DFT (r2SCAN) predicts that Au2RhIn (P4/mmm) has a compression modulus of 154 GPa.
hybrid DFT (HSE06) gives (SOF3)(AsF6) (Pnma) a calculated minimum direct energy gap of 7.35 eV.
DFT (r2SCAN) predicts that the Hf3ZrC2(01-12) surface (R-3m) has a surface energy of 1.98 J/m2.
DFT (r2SCAN) gives the CaMgSi(100) surface (Pnma) an IP of 2.08 eV.
G0W0@r2SCAN, before the exciton predicts that ZrGe2O6 (P42/mnm) has a calculated QP gap E_g (G₀W₀, no e–h interaction) of 5.02 eV.
DFT (r2SCAN) gives the Ta4NiGa(101) surface (P4/nbm) (nonmagnetic calculation) a workfunction of 4.28 eV.
DFT (r2SCAN) gives Mn13Fe3 (Amm2) a compression modulus of 89 GPa.
r2SCAN+rVV10 predicts that the Pb4Ti2Sb2O13(1-11) surface (P1) has a surface energy of 1.23 J/m2.
DFT (r2SCAN) predicts that BaSrAl4O8 (P21) has a total magnetic moment per atom of 0.00 μ_B/atom.
DFT (r2SCAN) predicts that Fe13Co2 (C2/m) has a volume per atom of 11.6 Å³ per atom.
DFT (r2SCAN) gives Y3Pt2Ga9 (Immm) a total magnetic moment per atom of 0.00 μ_B/atom.
G0W0 with the Bethe-Salpeter equation (from r2SCAN) gives monoclinic SrAl2O4 a calculated G0W0+BSE optical gap of 6.57 eV, a lowest zero-momentum exciton energy E_X (G0W0/BSE) of 6.65 eV and a calculated binding energy of the exciton associated with the optical gap of 0.76 eV. Measurements on it find a band gap of 6.5 eV.
hybrid DFT (HSE06) gives Mg2Al2SiO5(OH)4 (P21) a calculated minimum direct energy gap of 7.20 eV.
DFT (r2SCAN) gives BaAl2O(BO3)2 (R32) a compression modulus of 96 GPa.
hybrid DFT (HSE06) predicts that Tl3S2 (Pm) has a calculated minimum direct energy gap of 0.94 eV.
r2SCAN+rVV10 gives TaS (R-3m) an elastic shear modulus of 39 GPa and an E-modulus of 97 GPa.
r2SCAN+U gives KGe2V3O9 (P63/mmc) an elastic shear modulus of 51 GPa and an E-modulus of 132 GPa.
DFT (r2SCAN) predicts that Ti4BeBi2 (I4/mcm) has an elastic shear modulus of 50 GPa and an E-modulus of 125 GPa.
hybrid DFT (HSE06) gives Cu2Ga2Te3Se (C2) a calculated bandgap energy of 1.32 eV.
r2SCAN+U gives BiV5O10 (P1) a total magnetic moment per atom of 0.44 μ_B/atom.
DFT (r2SCAN) gives AcFe2H6 (P6/mmm) a mass density of 6.78 g/cm^3, an energy above the lowest-energy combination of other phases of -40 meV per atom, a cohesive energy (E_coh) of 3.32 eV per atom and a N(E_F) of 0.08 per eV per atom.
HSE06+D3 gives SnPO3F (P21/c) a calculated bandgap energy of 4.56 eV.
diffusion Monte Carlo on cohesion (with LDA's fixed nodes, against r2SCAN) predicts that BaCN2 (R-3c) has a change in cohesive energy on going from DFT to diffusion QMC of -0.11 eV per atom.
r2SCAN+rVV10 gives K2Ca3I8 (C2/m) a formation energy of -1.78 eV per atom.
DFT (r2SCAN) predicts that Fe2Co2Ge (R-3m) has a mass density of 8.63 g/cm^3, an energy above the lowest-energy combination of other phases of 54 meV per atom, a cohesive energy (E_coh) of 4.66 eV per atom and a N(E_F) of 0.44 per eV per atom.
DFT (r2SCAN) predicts that the (10-17) surface of Ta2Cr2C3 (R-3m) has a workfunction of 3.90 eV.
DFT (r2SCAN) predicts that NbRuBe4 (F-43m) has a compression modulus of 197 GPa.
DFT (r2SCAN) gives Fe5Al6 (I4/mmm) a formation energy of -0.20 eV per atom.
diffusion Monte Carlo on cohesion (with LDA's fixed nodes) gives calcite-type ScBO3 a DMC cohesive energy of 6.96 eV per atom.
DFT (r2SCAN) gives CaAl2O4 (C2221) a formation energy of -3.24 eV per atom. In the lab, CaAl2O4 (P21/c) shows a formation enthalpy of -2327 kJ/mol (298 K).
DFT (r2SCAN) predicts that As2TeSe2 (Pmn21) has a total magnetic moment per atom of 0.00 μ_B/atom.
DFT (r2SCAN) predicts that the (001) surface of SiO2 (C2/m) has a surface energy of 0.75 J/m2. Measurements on SiO2 (phase not stated) find a mean surface energy of 0.287 J/m² (surface free energy in vacuo).